UH2O4 (No. 64) (+3% (100) biaxial strain) was studied in r2SCAN, where its lattice constant a equals 4.178 Å, its lattice constant b equals 10.62 Å, its lattice constant c equals 7.105 Å, its density equals 6.405 g/cm³ and its strain normal to the (100) plane equals -1.257 %. Experiment gives UH2O4 (Cmce) a = 4.242, b = 10.302, c = 6.868 Å (single crystal, single-crystal X-ray diffraction, on the paper's own axes). Experiment gives unstrained UH2O4 (α, Cmce) a density of 6.73 g/cm³.

Within r2SCAN, MoPt4 (No. 87) (+1.2% (001) biaxial strain) is found to have a lattice constant a of 6.317 Å, a lattice constant c of 3.857 Å, a density of 18.91 g/cm³, a mean distance to the nearest neighbour of 2.745 Å, a shortest distance from Mo to its first shell of neighbours of 2.755 Å and a longest distance from Mo to its first shell of neighbours of 2.829 Å.

Within PBEsol, ScMnFe2C (No. 123) (remark: doubtful) is found to have a lattice constant a of 3.826 Å.

Within r2SCAN, TaV2Rh3Ni6 (No. 12) (+4.5% (100) biaxial strain) is found to have a lattice constant a of 8.758 Å, a lattice constant b of 5.343 Å, a lattice constant c of 6.605 Å, a density of 10.14 g/cm³, a mean distance to the nearest neighbour of 2.553 Å and a shortest distance from Ta to its first shell of neighbours of 2.565 Å.

Within r2SCAN, Ta3Ru (No. 223) is found to have a lattice constant a of 5.140 Å, a density of 15.74 g/cm³ and a mean distance to the nearest neighbour of 2.646 Å.

Within HSE06, Ag2ScAlO4 (No. 10) is found to have a lattice constant a of 5.302 Å, a lattice constant b of 3.053 Å, a lattice constant c of 6.389 Å, a density of 5.886 g/cm³, a mean distance to the nearest neighbour of 1.990 Å and a β of the conventional cell of 106.4 °.

Within r2SCAN, Sr2Pd4As3 (No. 119) is found to have a lattice constant a of 4.338 Å, a lattice constant c of 19.95 Å, a density of 7.304 g/cm³, a mean distance to the nearest neighbour of 2.657 Å, a shortest distance from As to its first shell of neighbours of 2.421 Å and a longest distance from As to its first shell of neighbours of 2.887 Å.

La3YLu2O9 (P3m1) (+1.5% uniaxial strain along [0001]) was studied in HSE06, where its lattice constant a equals 3.760 Å, its lattice constant c equals 18.13 Å, its density equals 7.477 g/cm³, its mean distance to the nearest neighbour equals 2.324 Å, its shortest distance from Lu to its first shell of neighbours equals 2.193 Å and its longest distance from Lu to its first shell of neighbours equals 2.231 Å.

YNi2Ga (P63/mmc) (-4.5% biaxial strain in the (0001) plane) was studied in r2SCAN, where its lattice constant a equals 3.924 Å, its lattice constant c equals 9.318 Å, its density equals 7.375 g/cm³, its mean distance to the nearest neighbour equals 2.470 Å, its shortest distance from Ga to its first shell of neighbours equals 2.337 Å and its longest distance from Ga to its first shell of neighbours equals 2.337 Å.

Within HSE06, Zr3TiO8 (No. 65) is found to have a lattice constant a of 6.757 Å, a lattice constant b of 6.778 Å, a lattice constant c of 6.358 Å, a density of 5.127 g/cm³ and a mean distance to the nearest neighbour of 2.020 Å.

Within r2SCAN, Ti2V2C3 (No. 12) (-0.75% (001) biaxial strain) is found to have a lattice constant a of 9.997 Å, a lattice constant b of 3.002 Å, a lattice constant c of 5.138 Å, a density of 5.184 g/cm³, a mean distance to the nearest neighbour of 2.035 Å and a shortest distance from C to its first shell of neighbours of 1.997 Å.

chalcopyrite AgGaTe2 (2 GPa) was studied in HSE06, where its lattice constant a equals 6.292 Å, its lattice constant c equals 11.97 Å, its density equals 6.068 g/cm³, its mean distance to the nearest neighbour equals 2.647 Å, its shortest distance from Ag to its first shell of neighbours equals 2.754 Å and its longest distance from Ag to its first shell of neighbours equals 2.754 Å. In experiments on AgGaTe2 (chalcopyrite, I-42d) at ambient pressure, a = 6.301, c = 11.96 Å (298 K) and the density is 6.05 g/cm³ (X-ray).